Task: estimate the PBEsol result for the (1 1 0) surface plane of Zr₂PtZn intermetallic in P4mm (d_slab = 4.7 Å).
Answer: average nearest-neighbor distance 2.694 Å, slab thickness d between the centres of the outermost atoms 2.770 Å and closest atom–atom distance 2.602 Å

Task: estimate the PBE result for the (112̄0) surface plane of NiCo₂SiGe in P3m1 (d_slab = 7.6 Å).
Answer: DOS near EF (about ±0.2 eV) 0.998 states/eV per atom

Q: What does LDA give for AgIn intermetallic in P3m1 (remark: doubtful)?
A: The DOS near EF (about ±0.2 eV) is 0.315 states/eV per atom.

Task: estimate the LDA result for Na at the K position (Na_K) in KO₃Br in R3m (1 in every 7 substituted).
Answer: substitution energy 0.77 eV

Task: estimate the PBE result for the (100) surface of MnP-type WP in Pnma (14.2 Å film).
Answer: DOS near EF (about ±0.2 eV) 0.495 states/eV per atom

Task: estimate the PBEsol result for the (1 1 0) surface plane of Ni (d_slab = 13.5 Å).
Answer: net magnetization 0.65 μB/atom

Q: What does PBEsol give for Fe₂CoAu intermetallic in Pmmm?
A: The atomic volume is 12.6 Å³/atom.

Q: What does MACE-MPA-0 (machine-learned potential) give for the lithium indium sulfide LiInS₂ in R3m (remark: without LO-TO splitting)?
A: The ω_max(Γ) is 390 cm^-1.
Measurements on LiInS2 (Pna21) find a highest zone-centre phonon of 400.4 cm⁻¹ (single crystal, polarized infrared reflectivity fit).